First-principles data

When Ta2AlC (P63/mmc) is measured, the Poisson's ratio is 0.2 (211 MAX phase), the longitudinal speed of sound is 5350 m/s (211 MAX phase), the transverse speed of sound is 3250 m/s (211 MAX phase) and the Debye temperature is 326 K (211 MAX phase, calorimetric). At the GGA-PBEsol level, Ta2AlC MAX phase [P63/mmc] shows an elastic constant C33 of 343.2 GPa, an elastic constant C44 of 162.7 GPa, a Poisson's ratio (Hill average) of 0.238, a longitudinal speed of sound in a polycrystal of 5.693 km/s, a transverse speed of sound in a polycrystal of 3.339 km/s and an elastic Debye temperature of 456.1 K. According to r²SCAN+D3(BJ), C$_{8}$H$_{6}$F$_{3}$NO [P$\bar{1}$] has a lowest optical phonon at the zone centre (negative if imaginary) of 40.67 cm⁻¹. At the OFR2 level, AlCo$_{2}$Mn [P4/mmm] shows a density of states within about 0.4 eV of the Fermi level of 0.593 states/eV per atom, a spin polarisation near the Fermi level of 63.47 % and a largest spin moment on one atom of 2.891 μB. According to GGA-PBEsol, MgGa2O4 [Cmce] has an energy of formation of -2.17 eV per atom. At the GAM level, ordered Cs$_{2}$Tl$_{2}$Te$_{2}$Se$_{0.5}$S$_{0.5}$ [P$\bar{1}$] (-1.5% isotropic strain within the (001) plane) shows a volume of 46.9 Å³ per atom. Measurements on unstrained AsKSn (P63mc) find an optical gap of 0.65 eV (from a Tauc plot for an indirect gap, at an unstated temperature, by diffuse reflectance). At the SCAN level, AsKSn [P6$_{3}$mc] (+1% isotropic strain within the (10$\bar{1}$0) plane) shows a calculated band gap of 0.54 eV. According to GGA-PBEsol, FeNiPd$_{2}$ [P4/mmm] (-1% isotropic strain within the (001) plane) has a lattice constant a of 3.737 Å, a lattice constant c of 3.674 Å, a density of 10.60 g/cm³, a mean distance to the nearest neighbour of 2.620 Å, a shortest distance from Fe to its first shell of neighbours of 2.620 Å and a longest distance from Fe to its first shell of neighbours of 2.642 Å. In experiments on unstrained Mn3Ge (D0_22, I4/mmm), the saturation moment per atom is 0.23 μB (298 K, composition Mn3.4Ge). At the r²SCAN level, Mn3Ge [P63/mmc] (+0.8% uniaxial strain along [1-100]) shows a net moment of 1.40 μB per atom. According to r²SCAN, BaNiO3-type BaSe$_{3}$Ti ([0001] axis strained uniaxially by +1%) has an energy relative to the unstrained cell of 0.609 meV/atom and a uniaxial stress, positive in tension of 0.905 GPa. At the r²SCAN level, Al$_{7}$As$_{5}$Sb$_{2}$ [R3m] shows a volume of 24.7 Å³ per atom. At the r²SCAN+rVV10 level, Ba$_{2}$NiSi$_{2}$Zn$_{3}$ [P3m1] shows an energy of formation of -0.28 eV per atom. According to r²SCAN, Cu$_{3}$NiRu$_{2}$W$_{2}$ [Fmmm] has a lattice constant a of 7.128 Å, a lattice constant b of 7.333 Å, a lattice constant c of 7.964 Å, a density of 13.07 g/cm³ and a mean distance to the nearest neighbour of 2.557 Å. At the GGA-PBEsol level, AuLiTi [I4mm] (fixed TiPdAu cell) shows a mean distance to the nearest neighbour of 2.713 Å and a mean distance from the Li site to its 10 nearest neighbours of 2.763 Å. According to r²SCAN, COScY [R$\bar{3}$m] has a volume of 15.5 Å³ per atom. At the HSE level, CuDyPb [P6$_{3}$mc] shows a volume of 22.6 Å³ per atom. According to r²SCAN, Hg6S2SeTe3 [C2/m] has a mean distance from the Hg site to its 6 nearest neighbours of 2.934 Å.